- HfMoNiSi2 (space group I-4m2), on the lattice of HfCoNiSi2: HSE06 calculated band gap 0.00 eV
- trigonal silver lanthanum arsenide Ag2LaAs2 (space group P-3m1, no. 164): r²SCAN+SOC energy of formation -0.67 eV per atom
- trigonal BaLuO6Cl (space group P312, no. 149): PBEsol energy of formation -1.37 eV per atom
- tetragonal nickel iron zinc nitride NiFe2ZnN (space group P4/mmm, no. 123): PBEsol energy of formation -0.21 eV per atom
- monoclinic AuSbS2 (space group Pm, no. 6): HSE06+D3 density 5.696 g/cm³, mean distance to the nearest neighbour 2.342 Å, lattice constant a 5.539 Å, lattice constant b 3.615 Å, lattice constant c 5.952 Å, β of the conventional cell 110.5 °
- InHBr (space group Immm): LDA calculated band gap 0.70 eV
- L12 Fe3Ge, uniaxial strain ε = -3% along [111]: PBEsol volume 11.3 Å³ per atom [lab value: unstrained Fe3Ge (P63/mmc): volume 12.21 Å³/atom (diffraction)]
- α-PbO (space group P4/nmm), +1.6% uniaxial strain along [100], other dimensions held: LDA (remark: without LO-TO splitting) top optical phonon 431 cm⁻¹